Simulation summary

BiTe [P-3m1], -3% biaxial strain in the (0001) plane
functional: PET-MAD-S 1.6+D3(BJ) (machine-learned potential)
mean atomic volume: 34 Å³ per atom
measured: unstrained BiTe (P-3m1): volume 33.89 Å³/atom (diffraction)

ZrTi7N4 [Cm], +2% biaxial strain in the (001) plane
functional: PW91
mean atomic volume: 13 Å³ per atom

BaSnTi2O6 [I4mm]
functional: PBE
mean atomic volume: 15 Å³ per atom

TaWSe<sub>4</sub> [P-6m2, hexagonal]
functional: r2SCAN+rVV10
mean atomic volume: 21 Å³ per atom

CeNi<sub>4</sub>Al [Cmmm, orthorhombic]
functional: PBE
mean atomic volume: 14 Å³ per atom

SnPtSe<sub>4</sub> [C2/m, monoclinic], -1.2% biaxial strain parallel to (100)
functional: PBE+D3(BJ)
mean atomic volume: 23 Å³ per atom

Sn<sub>2</sub>GeSi [Cm, monoclinic], +1.6% uniaxial deformation along [100]
functional: PET-OMat-S (machine-learned potential)
mean atomic volume: 29 Å³ per atom

K<sub>2</sub>ClBr [R-3m, rhombohedral]
functional: LDA
mean atomic volume: 30 Å³ per atom

Sc2In2AlGaN6 [Pm], -0.5% biaxial strain in the (010) plane
functional: PBE
mean atomic volume: 11 Å³ per atom

MnFe2PdAs8 [P2/m]
functional: PBE
mean atomic volume: 16 Å³ per atom

CoNi<sub>2</sub>Si<sub>6</sub> [I4/mmm, tetragonal], +1% biaxial strain parallel to (110)
functional: PBE
mean atomic volume: 13 Å³ per atom

spinel zinc chromite, -1.2% biaxial strain parallel to (001)
functional: MACE-MPA-0 (machine-learned potential)
remark: not the ground state
mean atomic volume: 11 Å³ per atom
measured: unstrained ZnCr2O4 (Fd-3m): volume 10.32 Å³/atom (298 K, diffraction)

B2 TiCo, -0.75% uniaxial deformation along [111]
functional: LDA
remark: doubtful
mean atomic volume: 12 Å³ per atom

TiMoCo<sub>4</sub> [F-43m, cubic]
functional: LDA
mean atomic volume: 11 Å³ per atom

hcp zirconium, under an applied pressure of 2 GPa
functional: PBEsol
mean atomic volume: 22 Å³ per atom
measured: Zr (P63/mmc) at ambient pressure: volume 23.28 Å³/atom (diffraction)

Cs4SnPb3Br12 [Im-3m]
functional: PBEsol
mean atomic volume: 40 Å³ per atom